## SnTiC2 (space group R-3m), 3 GPa
SevenNet-l3i5 (machine-learned potential) results
volume: 12 Å³ per atom

## YNbO4 (yttrium orthoniobate) (space group Cmmm), 7.5 GPa
PBEsol results
volume: 13 Å³ per atom
experiment: YNbO4 (C2/c) at ambient pressure: volume 12.22 Å³/atom (diffraction)

## tetragonal perovskite monostrontium ruthenate (space group I4/mcm), (001) biaxial strain, ε = +1.2%
MACE-MPA-0 (machine-learned potential) results
volume: 13 Å³ per atom
experiment: unstrained SrRuO3 (Pnma): volume 12.08 Å³/atom (diffraction)

## Li2Ba2PAs (space group Pmm2)
PBE results
volume: 27 Å³ per atom

## K2CoNiO4 (space group P-3m1)
SevenNet-0 (machine-learned potential) results
volume: 12 Å³ per atom

## ordered SnS0.5Te0.5 (space group P4/mmm), 2 GPa
PBEsol results
volume: 28 Å³ per atom

## MgCd2ZnTe4 (space group Pm), at 3 GPa
PET-OMat-S (machine-learned potential) results
volume: 32 Å³ per atom

## Nb2Cu3Ag (space group R-3m)
PET-OMat-S (machine-learned potential) results
volume: 15 Å³ per atom

## InGaZnO4 (space group R3m), +1.6% uniaxial strain along [11-20]
PBE results
volume: 12 Å³ per atom

## PtSn4 (space group Ccce), (001) biaxial strain, ε = +1%
PET-OMat-S (machine-learned potential) results
volume: 25 Å³ per atom
experiment: unstrained PtSn4 (Ccce): volume 23.39 Å³/atom (diffraction)

## Ga3B2As4Sb (space group R3m)
PET-OMAD-S (machine-learned potential) results
volume: 20 Å³ per atom

## Ti3Co3Ge2Si (space group P-6)
PET-OMat-S (machine-learned potential) results
volume: 14 Å³ per atom